Computed values

* rocksalt TaC: DFT (LDA) DOS within ~0.2 eV of EF 0.318 states/eV per atom, Fermi velocity averaged over the Fermi surface 9.491 10⁵ m/s
* trigonal Pt2NiCuAl5 (#156): PW91 DOS within ~0.2 eV of EF 0.500 states/eV per atom
* hexagonal ordered Ta0.25Nb0.75N (#187), +0.5% biaxial strain in the (10-10) plane: rSCAN DOS within ~0.2 eV of EF 0.173 states/eV per atom
* monoclinic ScGa2Al3N6 (#8): MACE-MPA-0 (machine-learned potential) lowest Γ-point phonon frequency excluding acoustic modes (imaginary reported as negative) 166.7 1/cm
* 4H-Ge (P63/mmc): DFT (PBE) ΔE relative to P43212 -128.0 meV atom⁻¹
* PbCaZr2O6 (P4/mmm): DFT (PBEsol) volume 14 Å^3/atom
* rhombohedral Ti2Si3C5 (#160), +2.4% biaxial strain in the (0001) plane: DFT (r2SCAN) (remark: doubtful) average electron effective mass 0.78 m₀
* WTiCN (P-3m1), +1.5% biaxial strain in the (0001) plane: WC (remark: doubtful: it includes the strain energy of another functional's geometry) ΔE vs. the undeformed cell 3.728 meV atom⁻¹
* tetragonal ZnSc2SiO6 (#87), at 4 GPa: DFT (LDA) volume 9 Å^3/atom
* rhombohedral PtIr3Sn4 (#146): DFT (PBE) (remark: doubtful: it includes the strain energy of another functional's geometry) formation energy -0.1 eV per atom
* trigonal GeY2Sb2Te7 (#156), +3% biaxial strain in the (0001) plane, other dimensions held: GLLB-SC theoretical energy gap 0.9 eV
* orthorhombic Zn3Pb5O8 (#44): SevenNet-0 (machine-learned potential) (remark: doubtful: it relaxed to a cell whose proportions differ from the given one's by over 8%) volume 23 Å^3/atom
* cubic CoGe (#221): SevenNet-l3i5 (machine-learned potential) modulus of rigidity (Hill average) 21.46 GPa, Young's modulus E in the Hill approximation 62.03 GPa, C11 200.0 GPa, C12 184.5 GPa, C44 41.26 GPa, Voigt-Reuss-Hill Poisson ratio ν_VRH 0.446
* monoclinic Ta3WO8 (#10): DFT (LDA) volume 11 Å^3/atom
* monoclinic Na2H2OTe (#6): r2SCAN+rVV10 theoretical smallest valence-to-conduction band gap at the same k-point 1.868 eV
* Ba2CaMoO6 (Fm-3m), +3% biaxial strain in the (001) plane, other dimensions held: DFT (PBE) (remark: doubtful) harmonic average of the effective mass of holes over crystal directions 1.945 m₀
* cubic Au3Cd (#221), at 12 GPa: AM05 lowest Γ-point phonon frequency excluding acoustic modes (imaginary reported as negative) 95.22 1/cm
* In3Al2GaSe4Te2, nanosheet, +3% uniaxial strain along a shortest lattice vector, other dimensions held: PET-MAD-S 1.6 (machine-learned potential) ΔE vs. the undeformed cell 5.645 meV atom⁻¹, uniaxial stress as force per unit width (positive for tension) 1.646 N/m
* hexagonal WS2 (#194), +3% biaxial strain in the (0001) plane, other dimensions held: PBE+D3(BJ) static εr 12
* tetragonal Mn2AsCl (#99), +3% shear strain between [110] and [001]: rev-vdW-DF2 magnetic moment 0.0 μB/atom
* tetragonal MgCl2 (#136), -1% biaxial strain in the (001) plane: SCAN theoretical smallest valence-to-conduction band gap at the same k-point 5.647 eV [measured: unstrained MgCl2 (R-3m): band gap 7.5 eV (estimated from Cl K X-ray emission and absorption spectra)]
* cubic GaBi (#216), on the lattice of GaSb: DFT (LDA) (remark: doubtful) DOS within ~0.2 eV of EF 0.076 states/eV per atom
* BiTaO4 (I41/amd): PBEsol0 theoretical energy gap 4.6 eV [measured: BiTaO4 (P-1): band gap 3.06 eV (powder, UV-vis diffuse reflectance)]
* monoclinic Cs4P2S5 (#8): DFT (PBEsol) average electron effective mass 1.10 m₀
* hexagonal CoNiSi (#194): PET-OMat-S (machine-learned potential) formation energy -0.4 eV per atom
* orthorhombic ordered Hf0.25Ti0.75O2 (#21), +1.5% biaxial strain in the (100) plane: DFT (PBE) theoretical smallest valence-to-conduction band gap at the same k-point 2.278 eV
* monoclinic Sc2InN3 (#12), +3.6% shear strain between [010] and [001]: hybrid DFT (HSE06) theoretical smallest valence-to-conduction band gap at the same k-point 2.920 eV
* YGaN2 (P-4m2): MACE-MPA-0+D3(BJ) (machine-learned potential) lowest Γ-point phonon frequency excluding acoustic modes (imaginary reported as negative) 151.6 1/cm
* rhombohedral Bi2S3 (#166), -1.5% biaxial strain in the (0001) plane: r2SCAN+D3(BJ) unit cell dimension a 3.953 Å, lattice parameter c 28.48 Å, crystal density 6.646 g/cm³, average nearest-neighbor distance 2.761 Å, minimum distance from Bi to its nearest neighbors 2.711 Å, longest Bi bond length in the first coordination shell 2.960 Å [measured: unstrained Bi2S3 (Pnma): density 6.73 g/cm³]
* ZrGeO4 (Cmmm): DFT (PBE) harmonic average of the effective mass of holes over crystal directions 1.788 m₀
* AlBNAs (R3m): DFT (PBEsol) volume 12 Å^3/atom
* CdHgSTe (P3m1), -1% biaxial strain in the (0001) plane: vdW-DF-C09 (remark: without LO-TO splitting) maximum zone-center phonon frequency (no LO-TO splitting) 269 1/cm